Computed values

- coloradoite (HgTe): Stillinger-Weber (force field) Voigt–Reuss–Hill shear modulus 14.42 GPa, Young's modulus E in the Hill approximation 38.86 GPa, c11 56.64 GPa, c12 35.13 GPa, c44 17.55 GPa, Poisson's ratio νH in the Hill approximation 0.347 [measured: shear modulus 14.7 GPa, Young's modulus 39.4 GPa (290 K, Hill average from single-crystal stiffnesses), C11 59.7 GPa, C12 38.1 GPa (zincblende, 290 K), C44 22.2 GPa, Poisson's ratio 0.344 (isotropic average of measured elastic constants)]
- Ba2ScSbO6 (P4/mmm): SevenNet-l3i5 (machine-learned potential) Voigt–Reuss–Hill shear modulus 83.57 GPa, Young's modulus E in the Hill approximation 204.2 GPa, c11 248.3 GPa, c12 70.55 GPa, c13 66.06 GPa, c33 203.2 GPa
- Sr₂Au₂SiGe (Pmm2, orthorhombic): PET-OMat-S (machine-learned potential) Voigt–Reuss–Hill shear modulus 24.55 GPa, Young's modulus E in the Hill approximation 64.15 GPa
- GaAlPSb (P3m1), on the lattice of GaAlAsSb: PBE Voigt–Reuss–Hill shear modulus 30.81 GPa, Young's modulus E in the Hill approximation 74.23 GPa, c11 82.02 GPa, c12 24.40 GPa, c13 14.15 GPa, c33 108.6 GPa
- Ti₃NO₃ (R-3m, rhombohedral): MACE-MPA-0 (machine-learned potential) Voigt–Reuss–Hill shear modulus 48.99 GPa, Young's modulus E in the Hill approximation 134.9 GPa, c11 255.7 GPa, c12 166.5 GPa, c13 137.8 GPa, c33 254.6 GPa
- KLi₂AsO₄ (I-42m, tetragonal): PBEsol Voigt–Reuss–Hill shear modulus 32.58 GPa, Young's modulus E in the Hill approximation 82.09 GPa, c11 112.8 GPa, c12 48.03 GPa, c13 34.44 GPa
- GeO₂ (Pa-3, cubic): LDA Voigt–Reuss–Hill shear modulus 162.0 GPa, Young's modulus E in the Hill approximation 404.0 GPa, c11 472.0 GPa, c12 163.4 GPa, c44 167.3 GPa [measured: GeO2 (amorphous): Young's modulus 43.1 GPa; GeO2 (rutile, P42/mnm): shear modulus 150.9 GPa (293 K, Hill average of single-crystal elastic constants, ultrasonic pulse)]
- Zn₇S₄Se₃ (R3m, rhombohedral): Stillinger-Weber (force field) Voigt–Reuss–Hill shear modulus 29.84 GPa, Young's modulus E in the Hill approximation 79.88 GPa, c11 126.0 GPa, c12 62.54 GPa, c13 59.33 GPa, c33 128.3 GPa